Computed values

## δ-Pd2Al3 in P-3m1
PET-MAD-S 1.6 (machine-learned potential) results
volume: 15.9 Å³ per atom

## ordered ZnSn0.5Ge0.5O3 in R3, #146
DFT (LDA) results
remark: doubtful: it includes the strain energy of another functional's geometry
formation energy: -1.89 eV per atom

## InAlC in F-43m, #216
MACE-MPA-0 (machine-learned potential) results
volume: 15.9 Å³ per atom

## ordered CoGe0.25Si0.75 in R3, #146, +1% uniaxial strain along [11-20]
DFT-r2SCAN results
lattice constant a: 6.257 Å
lattice constant c: 7.692 Å
density: 7.452 g/cm³
mean distance to the nearest neighbour: 2.309 Å
shortest distance from Ge to its first shell of neighbours: 2.339 Å
longest distance from Ge to its first shell of neighbours: 2.781 Å

## InGa2As3 in P3m1
DFT-PBEsol results
remark: doubtful
elastic constant C44: 30.82 GPa
Poisson's ratio (Hill average): 0.284
Vickers hardness (empirical estimate): 4.785 GPa
longitudinal speed of sound in a polycrystal: 4.411 km/s
transverse speed of sound in a polycrystal: 2.422 km/s
elastic Debye temperature: 276.6 K

## Na4HgSb2 in R-3m, #166
WC results
elastic Debye temperature: 156.7 K

## MoP in P-6m2
DFT (LDA) results
density of states within about 0.2 eV of the Fermi level: 0.376 states/eV per atom
mean Fermi velocity: 6.404 10⁵ m/s

## rock-salt NbC in Fm-3m
DFT-r2SCAN results
volume: 11.2 Å³ per atom
experimental value: volume 11.16 Å³/atom (diffraction)

## IrRuCo2 in P4/mmm, #123
SCAN results
net magnetic moment: 0.86 μB per atom

## Ba3Ni4P4 in Immm, #71
DFT-PBE results
lattice constant a: 3.983 Å
lattice constant b: 6.663 Å
lattice constant c: 18.97 Å

## Ni3Fe in C2/m, #12, +0.5% biaxial strain in the (001) plane
EAM (force field) results
energy relative to the unstrained cell: 0.367 meV/atom
mean in-plane stress, positive in tension: 1.046 GPa

## ordered AlSe0.5S0.5, sheet
PBEsol+D3(BJ) results
remark: doubtful
hole mass (harmonic mean over directions): 2.786 m_e

## wurtzite GaAs, -0.75% uniaxial strain along [11-20]
bond-order (force field) results
lowest optical phonon at the zone centre (negative if imaginary): 93.16 cm⁻¹

## Zr3N4 in Fd-3m
DFT-r2SCAN results
calculated smallest direct gap: 1.150 eV
experimental value: Zr3N4 (cubic Th3P4 type, I-43d): band gap 1.6 eV (direct; spectroscopy combined with theory, soft X-ray spectroscopy)

## CsTlBrF2 in Imm2, #44
HSE06@PBE results
remark: doubtful: the step to a band edge, which was taken from another method's bands, may not hold here
calculated band gap: 3.34 eV

## V2W3N5 in P-6m2, #187, -1.2% uniaxial strain along [0001]
PET-MAD-S 1.6 (machine-learned potential) results
volume: 9.5 Å³ per atom